Computed values

orthorhombic BaTl₂Te₄ (Cccm) by PBEsol -> atomic volume 37 Å3/atom
Sc2In3Ga3N8 (P3m1) by PET-OMAD-S (machine-learned potential) -> atomic volume 14 Å3/atom
triclinic CaMg₃As₂N₆ (P1) by PET-OMat-S (machine-learned potential) -> atomic volume 13 Å3/atom
trigonal Ca₂YS₃ (P-3m1) by AM05 -> atomic volume 22 Å3/atom
hexagonal ZrGa₂ (P6/mmm) by HSE06 -> atomic volume 18 Å3/atom; vs measured: ZrGa2 (Cmmm): volume 17.69 Å³/atom (diffraction)
triclinic AsCl₂Br (P1) by rVV10 (remark: doubtful: it relaxed to a cell whose proportions differ from the given one's by over 8%) -> atomic volume 30 Å3/atom
trigonal Al₃AsSb₂ (P3m1), at a pressure of 0.5 GPa by PBEsol -> atomic volume 27 Å3/atom
Ca3MgSe4 (Pm-3m) by WC -> atomic volume 24 Å3/atom
tetragonal MgZrRh (P4/nmm) by PBEsol -> atomic volume 18 Å3/atom
orthorhombic ordered In₀.₂Al₀.₈Sb₀.₂As₀.₈ (Imm2), +1% equibiaxial strain in (001) by TM -> atomic volume 25 Å3/atom
orthorhombic Mg₂ZnO₃ (Cmc2₁) by LDA -> atomic volume 12 Å3/atom
orthorhombic Au₂HgSiSe₂Te₂ (Fmm2) by PET-MAD-S 1.6 (machine-learned potential) -> atomic volume 28 Å3/atom
CsMgAgTe2 (I-4m2) by LDA -> atomic volume 31 Å3/atom
orthorhombic TaNbGe (Fmmm), +1% [001] uniaxial strain by r²SCAN+D3(BJ)+SOC -> atomic volume 17 Å3/atom
MoPt3Al2 (P4/mmm) by SevenNet-l3i5 (machine-learned potential) -> atomic volume 15 Å3/atom
tetragonal RuO₂ (ruthenium dioxide) (P4₂/mnm) by WC -> atomic volume 10 Å3/atom; vs measured: volume 10.45 Å³/atom (diffraction)
rhombohedral Mg₂Sn₃S₃Se₂ (R-3m) by r2SCAN -> atomic volume 23 Å3/atom
LiFeF4 (Cmmm) by PBE0 -> atomic volume 11 Å3/atom
orthorhombic TiV₂C₂ (Immm) by r2SCAN -> atomic volume 11 Å3/atom
NbPt2Ge3 (Pm) by PET-OMat-S (machine-learned potential) -> atomic volume 17 Å3/atom
tetragonal Ba₂Pb₂SbSe₂Br (I4/mmm) by HSE06 -> atomic volume 36 Å3/atom
Sn2CSi (R3m) by r²SCAN+rVV10 -> atomic volume 19 Å3/atom
Li2AgAsS4 (I-42m) by PBEsol -> atomic volume 20 Å3/atom
tetragonal ordered K₀.₂₅Rb₀.₇₅MgBi (I4mm) by r2SCAN -> atomic volume 35 Å3/atom
rhombohedral TaS₂ (tantalum disulfide) (R-3m) by r²SCAN+rVV10 -> atomic volume 20 Å3/atom; vs measured: TaS2 (Fmm2): volume 35.06 Å³/atom (diffraction)
monoclinic ordered In₀.₅Al₀.₂₅Ga₀.₂₅S (Cm), +1% equibiaxial strain in (010) by r²SCAN+SOC -> atomic volume 24 Å3/atom
hexagonal W₂RuN (P-6m2) by HSE06 -> atomic volume 12 Å3/atom
hexagonal SrAg₅ (P6/mmm), +3% equibiaxial strain in (11-20) by optB88-vdW -> atomic volume 23 Å3/atom; vs measured: unstrained SrAg5 (P6/mmm): volume 21.29 Å³/atom (diffraction)
tetragonal LaAg₂Ga₂ (I4/mmm) by SevenNet-l3i5 (machine-learned potential) (remark: doubtful: it relaxed to a cell whose proportions differ from the given one's by over 8%) -> atomic volume 22 Å3/atom
cubic PtAgZn₂ (Fm-3m) by r2SCAN -> atomic volume 15 Å3/atom
monoclinic RbAgGaF₆ (C2) by r2SCAN -> atomic volume 18 Å3/atom
TeO3 (R-3c), +2% uniaxial strain along [0001] by MACE-MPA-0 (machine-learned potential) -> atomic volume 12 Å3/atom; vs measured: unstrained TeO3 (R-3c): volume 11.35 Å³/atom (diffraction)